Simulation summary

DFT-PBEsol gives the (100) surface of Os4Cd3Si3 [C2/m] (7.0 Å film) a calculated band gap of 0.00 eV. HSE06@PBE gives Al2 As2 Ga2 In1 P3 [Cm] a calculated band gap of 1.83 eV. Measurements on bulk InGaO3 (β-Ga2O3 type, C2/m) find a band gap of 3.3 eV (approximate). DFT (LDA) predicts that monoclinic InGaO$_3$ (100) [C2/m] (12.7 Å film) has a calculated band gap of 1.78 eV. In the lab, bulk RbF (rock salt, Fm-3m) shows a band gap of 10.3 eV (mostly low-temperature values). DFT-PBEsol gives B1 rubidium fluoride (001) (8.6 Å film) (remark: doubtful) a calculated band gap of 5.55 eV. Experiment gives ZrO2 (phase not stated) a band gap of 5.8 eV (gate oxide). DFT-PBE predicts that rutile-type zirconium oxide (100) (7.4 Å film) has a calculated band gap of 3.50 eV. HSE06@PBE predicts that ordered WS$_{1.75}$Te$_{0.25}$ [Cm] has a calculated band gap of 1.33 eV. HSE06@PBE gives ordered Cd$_{0.5}$Hg$_{0.5}$S (11-20) [R3m] (4.1 Å film) a calculated band gap of 2.49 eV. Experimentally, SnO2 (P42/mnm) has a band gap of 3.6 eV (n-type). HSE06@PBE predicts that the (110) surface of rutile SnO2 [P42/mnm] (16.8 Å film) has a calculated band gap of 2.22 eV. Measurements on Ga0.75Al0.25As (alloy, F-43m) find a band gap of 1.81 eV (film, 300 K, direct, reflectivity). HSE03 predicts that AlGa3As4 [Cm] has a calculated band gap of 1.11 eV. In experiments on In0.5Ga0.5N (alloy, wurtzite, P63mc), the band gap is 1.75 eV (film, 295 K, optical absorption). HSE06@PBE gives ordered In$_{0.5}$Ga$_{0.5}$N (100) [Pmn2$_1$] (6.8 Å film) a calculated band gap of 1.80 eV. DFT-PBE predicts that Cd1 Mg1 S1 Se1 [P3m1] has a calculated band gap of 1.73 eV. GFN1-xTB (tight binding) predicts that ordered Ge$_{0.125}$Si$_{0.875}$ [Cmm2] (remark: doubtful: the gap is so narrow that the bands may be crossed or inverted) has a calculated band gap of 0.13 eV.